DFT-LDA predicts that BaTiO₃ (No. 221) (at the lattice parameters of PbTiO₃) has a calculated direct band gap of 1.917 eV. When unstrained BaTiO3 (Pm-3m) is measured, the band gap is 3.41 eV (thermal gap from high-temperature equilibrium conductivity (above 600 C), conductivity minimum vs PO2).

GGA-PBE gives orthorhombic FeSe₂ (uniaxial strain ε = +3% along [001]) (remark: doubtful) a mean atomic volume of 17.0 Å^3/atom. Measurements on unstrained FeSe2 (Pnnm) find a volume of 16.58 Å³/atom (diffraction).

GGA-PBEsol predicts that GeH4 (Cmcm) has a ΔHf of 0.27 eV atom⁻¹.

rev-vdW-DF2 gives ordered MoSe₀.₅Te₁.₅ (No. 187) ((0001) biaxial strain, ε = +0.5%) an out-of-plane strain ε⊥ for the (0001) orientation of -0.239 %.

GGA-PBEsol gives LaAu (No. 63) a density of electronic states g(E) within roughly 0.2 eV on either side of the Fermi level of 0.725 states/eV per atom and an average vF of 4.359 10⁵ m/s.

GGA-PBE predicts that Ti₃NiAl₂C (No. 227) has a maximum local spin moment of 0.000 μ_B.

GFN1-xTB (tight binding) predicts that 2H-WSe₂ has a harmonic mean of the directional hole effective masses of 0.770 mₑ, a Hill shear modulus of 40.08 GPa, a Young's modulus (Voigt–Reuss–Hill average) of 96.75 GPa, an elastic constant C11 of 183.2 GPa and an elastic constant C12 of 24.09 GPa. As measured, WSe2 (1H monolayer, P63/mmc) has a hole mass of 0.42 m_e (monolayer, doped, scanning SET compressibility). As measured, WSe2 (P63/mmc) has a Young's modulus of 258.6 GPa (monolayer).

r²SCAN predicts that MnHg₂Te₃ (No. 8) has a maximum local spin moment of 4.245 μ_B.

HSE06@PBE predicts that InGa3N4 (P3m1) (-3% uniaxial strain along [0001]) has a calculated energy band gap of 2.07 eV. Experiment gives InGa3N4 (alloy, P63mc) a band gap of 2.55 eV (film, 105 nm, 295 K, optical transmission).

GGA-PBE gives A15 Nb₃Pt (No. 223) a density of electronic states g(E) within roughly 0.2 eV on either side of the Fermi level of 1.247 states/eV per atom.

r2SCAN+rVV10 gives BaSrIrO₄ (No. 107) a density of electronic states g(E) within roughly 0.2 eV on either side of the Fermi level of 0.516 states/eV per atom.

GGA-PBEsol gives FePt₅ (No. 164) a net magnetic moment μ of 0.59 μ_B/atom.